Q: What does PBE+D3(BJ) give for SbVTe4 (P-6m2)?
A: The volume is 26.6 Å³/atom.

Task: estimate the DFT (PBE) result for ordered In0.5Al1.5O3 (Cm) (under biaxial strain of +1% in the (001) plane, other dimensions fixed).
Answer: computed smallest direct gap 3.157 eV

Task: estimate the rev-vdW-DF2 result for h-BN (P6_3/mmc) (uniaxial [11-20] strain of +2.4%, laterally clamped) (remark: doubtful).
Answer: hole mass (harmonic mean over directions) 1.010 m_e

Task: estimate the PET-OMAD-S+D3(BJ) (machine-learned potential) result for Br4GaNa (Cmcm).
Answer: volume 30.2 Å³/atom

Task: estimate the SevenNet-l3i5 (machine-learned potential) result for AgAlAu (R3m).
Answer: volume 17.3 Å³/atom

Task: estimate the DFT (PBE) result for PbSi (Fm-3m).
Answer: density of states within about 0.2 eV of the Fermi level 0.592 states/eV per atom, mean Fermi velocity 13.18 10⁵ m/s and energy relative to the I-4m2 structure -20.37 meV/atom

Task: estimate the rev-vdW-DF2 result for S3SnSr (R3m) (pressure: 6 GPa).
Answer: volume 22.0 Å³/atom

Q: What does HSE06@PBE give for a 2D slab of ordered W0.5Mo0.5Se0.5STe0.5 (-0.8% uniaxial strain along the shortest lattice vector)?
A: The computed band gap is 2.01 eV.

Task: estimate the r2SCAN meta-GGA result for Cr2MnO6Sb (R3).
Answer: largest spin moment on one atom 4.490 μB

Experiment gives unstrained IrMn (P4/mmm) a volume of 13.53 Å³/atom (diffraction).
Q: What does PET-OMat-S (machine-learned potential) give for IrMn (C2/m) (under biaxial strain of -1.5% in the (001) plane)?
A: The volume is 13.0 Å³/atom.

Q: What does DFT (PBE) give for Fe2SeTe (P3m1)?
A: The net magnetic moment is 0.00 μB/atom.

Q: What does DFT (PBE) give for KNiO9P3 (R3) (under biaxial strain of -1.5% in the (11-20) plane)?
A: The largest spin moment on one atom is 1.650 μB, the energy relative to the unstrained cell is 2.278 meV/atom and the mean in-plane stress, positive in tension is -1.292 GPa.

Q: What does PBEsol+D3(BJ) give for CNa2O3 (C2/m) (under biaxial strain of +1.5% in the (001) plane, other dimensions fixed) (remark: doubtful)?
A: The hole mass (harmonic mean over directions) is 3.014 m_e.

Task: estimate the MACE-MPA-0 (machine-learned potential) result for CdHgS2 (R-3m).
Answer: formation energy -0.23 eV/atom

Task: estimate the r²SCAN+D3(BJ) result for N2SiZn (P-6m2).
Answer: density of states within about 0.2 eV of the Fermi level 0.255 states/eV per atom and mean Fermi velocity 5.173 10⁵ m/s

In experiments on MoNi4 (I4/m), the volume is 11.66 Å³/atom (diffraction).
Task: estimate the DFT (PBE) result for MoNi4 (I4/m).
Answer: volume 11.7 Å³/atom

Task: estimate the r²SCAN+rVV10 result for B3N4Sc (Imm2) (cell parameters taken from AlB3N4).
Answer: density of states within about 0.2 eV of the Fermi level 0.170 states/eV per atom

Q: What does rev-vdW-DF2 give for MgS3Ti (P4mm)?
A: The volume is 24.5 Å³/atom.

Task: estimate the LAK result for Ge2PbSi (P3m1) (remark: doubtful: it includes the strain energy of another functional's geometry).
Answer: formation energy 0.27 eV/atom

Q: What does DFT-LDA give for CaI6Pb2 (P3m1)?
A: The hole mass (harmonic mean over directions) is 0.642 m_e.

Task: estimate the DFT (PBEsol) result for Al6P3AsSb2 (Pm).
Answer: hole mass (harmonic mean over directions) 0.271 m_e

Task: estimate the r²SCAN+D3(BJ) result for HgK6Te4 (P6_3mc) (remark: doubtful: it includes the strain energy of another functional's geometry).
Answer: formation energy -1.10 eV/atom

Task: estimate the DFT (PBE) result for LaO (Fm-3m).
Answer: volume 17.2 Å³/atom

Experimentally, O2Zr (Fm-3m) has a Young's modulus of 210 GPa (cubic), a C11 of 410 GPa (cubic, single crystal), a C12 of 110 GPa (cubic, single crystal), a C44 of 60 GPa (cubic, single crystal, Y2O3-stabilised, 4-20 wt% Y2O3) and a Poisson's ratio of 0.32 (cubic). Experimentally, O2Zr (phase not stated) has a shear modulus of 95 GPa (ceramic, 298 K, dense, CaO-stabilised).
Task: estimate the SevenNet-0 (machine-learned potential) result for cubic O2Zr.
Answer: shear modulus (Hill average) 93.13 GPa, Young's modulus (Hill average) 245.6 GPa, elastic constant C11 445.3 GPa, elastic constant C12 115.9 GPa, elastic constant C44 62.36 GPa and Poisson's ratio (Hill average) 0.319

Q: What does PBE+D4 give for InBAsSb (Pmm2) (remark: without LO-TO splitting)?
A: The highest zone-center phonon frequency is 634 cm-1.

Task: estimate the DFT (PBEsol) result for Ca2H4MgO10Sb2 (P-1).
Answer: computed smallest direct gap 2.774 eV

Task: estimate the DFT-LDA result for InPbS (R-3m).
Answer: volume 27.1 Å³/atom

Q: What does DFT (PBE) give for ordered Cs0.5Li1.5S (P-3m1)?
A: The lowest optical phonon at the zone centre (negative if imaginary) is -55.54 cm⁻¹.

Task: estimate the DFT (PBEsol) result for Ba3HfO9Ti2 (P4/mmm) (pressure: 9 GPa).
Answer: lattice constant a 3.994 Å, lattice constant c 11.89 Å, density 7.266 g/cm³, mean distance to the nearest neighbour 2.131 Å, shortest distance from O to its first shell of neighbours 1.924 Å and longest distance from O to its first shell of neighbours 2.079 Å

Task: estimate the DFT (PBE) result for epsilon-FeSi (P213).
Answer: volume 11.1 Å³/atom

Q: What does PET-OMat-S+D3(BJ) (machine-learned potential) give for VCl2 (C2/m) (-2% biaxial strain in the (001) plane) (remark: doubtful: it relaxed to a cell whose proportions differ from the given one's by over 8%)?
A: The volume is 20.3 Å³/atom.

Task: estimate the DFT (PBE) result for MgCdTe2 (P3m1).
Answer: volume 35.4 Å³/atom